Task: estimate the PBEsol result for CsCl-type CoSi [Pm-3m] (-2.25% biaxial strain in the (001) plane).
Answer: frequency of the lowest Γ-point optical mode (negative values denote imaginary frequencies) 265.9 1/cm

Task: estimate the PBEsol result for hcp platinum [P6₃/mmc, hexagonal].
Answer: mean atomic volume 15 Å3/atom
Experimentally, Pt (Fm-3m) has a volume of 15.09 Å³/atom (diffraction).

Task: estimate the r²SCAN result for In₂Ge₂S₇ [C2/m, monoclinic] (remark: doubtful: it relaxed to a cell whose proportions differ from the given one's by over 8%).
Answer: harmonic average of the effective mass of holes over crystal directions 0.213 m0

Q: What does PET-OMat-S+D3(BJ) (machine-learned potential) give for Ca₂Y₂AgAuTe₆ [Amm2, orthorhombic] ((001) plane strained biaxially by +1%)?
A: The strain energy Es is 1.285 meV per atom and the average in-plane stress (tensile positive) is 0.715 GPa.

Task: estimate the MACE-MPA-0 (machine-learned potential) result for MgScIrSi [F4̄3m, cubic].
Answer: mean atomic volume 16 Å3/atom

Task: estimate the r²SCAN+D3(BJ) result for baddeleyite-type NbNO.
Answer: static relative permittivity 29

Task: estimate the r²SCAN result for sellaite (magnesium fluoride).
Answer: length of lattice vector a 4.622 Å, c 3.046 Å, D_calc 3.180 g cm⁻³, mean NN distance 1.980 Å and mean bond length at the Mg site for 6-fold coordination 1.990 Å
As measured, it has a = 4.66 Å (rutile) and a density of 3.18 g/cm³ (Irtran-1).

Task: estimate the PET-OMAD-S+D3(BJ) (machine-learned potential) result for Sr2ZnPBi [P21/m].
Answer: modulus of rigidity (Hill average) 19.74 GPa, Young's modulus (Voigt–Reuss–Hill average) 49.66 GPa, νH 0.258, longitudinal wave velocity of the polycrystalline aggregate 3.276 km/s, shear sound speed (polycrystalline) 1.871 km/s and Debye characteristic temperature from elastic data 203.1 K

Task: estimate the HSE06 result for Cs₂Al₂P₂S [C2/m, monoclinic] ((001) plane strained biaxially by -2%).
Answer: d_max from Cs to its first coordination shell 3.374 Å and perpendicular strain ε⊥ along the (001) normal 1.338 %

Q: What does HISS give for Cs₂V₂Br₅Cl [Amm2, orthorhombic] (remark: not the ground state)?
A: The mean atomic volume is 33 Å3/atom.

Task: estimate the HSE12+SOC result for B19 WIr [Pmma] (-2.25% biaxial strain in the (010) plane).
Answer: mean atomic volume 14 Å3/atom
In the lab, unstrained WIr (Pmma) shows a volume of 14.78 Å³/atom (diffraction).

Q: What does optB86b-vdW give for NbWIrO₉ [P3m1, trigonal]?
A: The DOS within ~0.4 eV of EF is 0.357 states/eV per atom.

Q: What does MACE-MPA-0 (machine-learned potential) give for Mg2Mn2Ti [I4/mmm]?
A: The stiffness matrix element C44 is 49.66 GPa, the νH is 0.183, the longitudinal wave velocity of the polycrystalline aggregate is 5.178 km/s, the shear sound speed (polycrystalline) is 3.227 km/s and the Debye characteristic temperature from elastic data is 411.3 K.

Task: estimate the LDA result for HgAsOSe [C2, monoclinic].
Answer: mean atomic volume 19 Å3/atom

Task: estimate the PET-OMat-S (machine-learned potential) result for Na3Ca3P2Sb [P-62m].
Answer: stiffness matrix element C44 27.68 GPa, νH 0.213, longitudinal wave velocity of the polycrystalline aggregate 5.147 km/s, shear sound speed (polycrystalline) 3.106 km/s and Debye characteristic temperature from elastic data 349.8 K

Task: estimate the PBE0-1/3 result for AlB₂N₃ [I4̄m2, tetragonal].
Answer: theoretical Eg (direct) 6.503 eV

Q: What does PBEsol give for BeGeN₂ [I4̄2d, tetragonal]?
A: The static refractive index n(0) averaged over directions is 2.298 and the birefringence (ne − no) is 0.017.

Task: estimate the r²SCAN result for NbRuIrCo [Pmmm, orthorhombic].
Answer: enthalpy of formation -0.3 eV/atom

Q: What does r²SCAN give for elpasolite cesium sodium iron chloride (+2.25% shear deformation between [001] and [110]) (remark: without LO-TO splitting)?
A: The highest optical phonon frequency at Γ is 287 1/cm.
As measured, unstrained Cs2NaFeCl6 (Fm-3m) has a highest zone-centre phonon of 299.7 cm⁻¹ (single crystal, 110 K, polarised Raman scattering).

Task: estimate the PBEsol+D3 result for sodium nitrite [Amm2, orthorhombic].
Answer: enthalpy of formation -0.9 eV/atom
Experimentally, NaNO2 (Imm2) has a formation enthalpy of -86.6 kcal/mol (298 K).

Q: What does PBEsol give for Ca₂BN₂I [R3̄m, rhombohedral]?
A: The enthalpy of formation is -1.4 eV/atom.

Q: What does HSE12 give for PdIr₇Si₄ [I4̄2m, tetragonal]?
A: The mean atomic volume is 15 Å3/atom.

Task: estimate the r²SCAN result for CdZnSi2P4 [I-4].
Answer: enthalpy of formation -0.3 eV/atom

Q: What does MN12-SX give for layered lithium niobite (+3% axial strain along [112̄0] at fixed cross-section)?
A: The theoretical Eg (direct) is 2.237 eV.